BaCaBiAsO6 (space group R3)
functional: MACE-MPA-0+D3(BJ) (machine-learned potential)
lowest optical phonon at the zone centre (negative if imaginary): 114.7 cm⁻¹

tetragonal Al₃PSb₂ (space group I-4m2, No. 119), +1% isotropic strain within the (110) plane
functional: hybrid DFT (HSE06)
computed band gap: 1.42 eV

γ''-Ni₃Nb, under uniaxial strain of +1% in the [110] direction
functional: SG4
lowest optical phonon at the zone centre (negative if imaginary): 184.8 cm⁻¹

trigonal ordered Al₀.₂₅Ga₀.₇₅P (space group P3m1, No. 156), sheared by +1.8% between the [0001] and [1-100] axes
functional: DFT-PBEsol
energy relative to the unstrained cell: 0.822 meV/atom
shear stress: 0.724 GPa

cubic CdNaCl₃ (space group Pm-3m, No. 221)
functional: DFT (r2SCAN)
volume: 27.7 Å³/atom

cubic WNb (space group Fd-3m, No. 227), under uniaxial strain of -3% in the [001] direction
functional: DFT (LDA)
volume: 16.0 Å³/atom

rhombohedral CuLiSc₂O₄ (space group R-3m, No. 166), 1:1 superlattice
functional: hybrid DFT (HSE06)
density: 3.672 g/cm³
mean distance to the nearest neighbour: 1.879 Å
lattice constant a: 3.213 Å
lattice constant c: 34.04 Å
mean distance from Cu to its 2 nearest neighbours: 1.838 Å
mean distance from Li to its 2 nearest neighbours: 1.762 Å

wurtzite InP (space group P6₃mc, No. 186)
functional: vdW-DF-cx
volume: 26.1 Å³/atom
experimental value: InP (F-43m): volume = 25.03 Å³/atom (diffraction)